GW (G0W0 from r2SCAN) run on CaO₂ (C2/c) finished: computed smallest direct gap = 6.280 eV
HSE06 run on MoO3-II (P21/m), -0.75% uniaxial strain along [001] finished: computed smallest direct gap = 4.272 eV [experiment: MoO3 (orthorhombic alpha-MoO3, Pnma): smallest direct gap = 3.2 eV (nanostructure, diffuse reflectance spectroscopy)]
r2SCAN run on YAsS₂ (Cm) finished: computed smallest direct gap = 1.229 eV
ωB97X run on Ge₂O₃ (P2₁/c) finished: computed smallest direct gap = 8.053 eV
HISS run on Ga₃AlPSb₃ (Amm2) finished: computed smallest direct gap = 0.552 eV, directionally averaged hole effective mass (harmonic mean) = 0.147 m_e
TASK run on InGa₃Sb₄ (R3m) finished: computed smallest direct gap = 0.290 eV [experiment: Ga0.75In0.25Sb (alloy, F-43m): band gap = 0.5 eV (polycrystal, 300 K, electrical and optical)]
HSE06 run on GaAlO₃ (Pmn2₁) finished: computed smallest direct gap = 4.351 eV [experiment: GaAlO3 (alloy, R-3c): band gap = 6.45 eV (film, XPS energy-loss onset)]
B1WC run on Sr₂TeI₂ (P3̄m1), +2% biaxial strain parallel to (0001) finished: computed smallest direct gap = 4.149 eV
WC run on Fr₂CdH₄ (I4/mmm) finished: computed smallest direct gap = 1.571 eV
HSE06 run on tetradymite-type Sb₂SeTe₂ finished: computed smallest direct gap = 0.198 eV [experiment: band gap = 0.34 eV (296 K, optical transmission)]
r2SCAN run on Y₂ScInN₄ (I4/mmm), under an applied pressure of 3 GPa finished: computed smallest direct gap = 1.094 eV
evGW0@r2SCAN run on Li₂TlGaSe₄ (I4̄) finished: computed smallest direct gap = 2.652 eV
HSE06 run on ZnAl₂SnAs₄ (I4̄2m) finished: computed smallest direct gap = 1.618 eV, directionally averaged hole effective mass (harmonic mean) = 0.189 m_e
DD-PBE0 run on tetragonal perovskite CsSrCl₃ finished: computed smallest direct gap = 8.623 eV
RS-DDH run on KAu (Fm-3m) finished: computed smallest direct gap = 3.464 eV
sX-LDA run on GaBNAs (Amm2), using the AlBNAs cell parameters finished: computed smallest direct gap = 2.197 eV
r2SCAN0 run on Zn₂SeTe (R3m), +2% biaxial strain parallel to (0001) finished: computed smallest direct gap = 2.455 eV [experiment: unstrained ZnSe0.5Te0.5 (alloy, F-43m): band gap = 2.12 eV]
PBEsol run on Be2CuInS4 (I-42m) finished: computed smallest direct gap = 1.632 eV
HSE06 run on InAl2P2Bi (Cm) finished: computed smallest direct gap = 1.165 eV
MGGAC run on NaSbO₂ (C2/c) finished: computed smallest direct gap = 2.068 eV
HSE06 run on CaMg₅Se₆ (C2/m), under an applied pressure of 4 GPa finished: computed smallest direct gap = 3.582 eV
HSE12 run on NaAlSnTeSe₃ (P1), under an applied pressure of 6 GPa finished: computed smallest direct gap = 2.873 eV
RS-DDH run on AlB2N3 (I-4m2), +1% biaxial strain in the (001) plane, other dimensions held finished: computed smallest direct gap = 5.382 eV
r2SCAN+D3(BJ) run on BaAg₂GeSSe₃ (P1), [100] axis strained by +2%, remaining dimensions unchanged finished: computed smallest direct gap = 0.894 eV
HSE06 run on Cu₂InGaS₄ (I4̄), [110] axis strained by +1.5%, remaining dimensions unchanged finished: computed smallest direct gap = 1.658 eV, E_strain = 1.713 meV/atom, uniaxial stress (+ tensile, − compressive) = 1.772 GPa
HSE06 run on K₃Li₂I₅ (Imm2) finished: computed smallest direct gap = 4.772 eV
HSE06 run on Al₂CO (R3̄m), +1% biaxial strain parallel to (112̄0) finished: computed smallest direct gap = 1.610 eV, E_strain = 2.674 meV/atom, average of the two in-plane principal stresses (tension taken as positive) = 4.274 GPa
HSE06 run on Ag2HgSnS3Se (Cm), -1% uniaxial strain along [010] finished: computed smallest direct gap = 0.867 eV, E_strain = 0.437 meV/atom, uniaxial stress (+ tensile, − compressive) = -0.494 GPa
SCAN0 run on K₂Mg₂Si₂O₇ (P3̄1m), under an applied pressure of 4.5 GPa finished: computed smallest direct gap = 8.582 eV
PBEsol run on YAuO2 (R-3m) finished: computed smallest direct gap = 2.555 eV
HSE06+D3 run on YHBr₂ (P6₃/mmc) finished: computed smallest direct gap = 4.764 eV
LDA run on ScInSe2 (P63/mmc), -1% biaxial strain in the (0001) plane (remark: doubtful: the gap is so narrow that the bands may be crossed or inverted) finished: computed smallest direct gap = 0.904 eV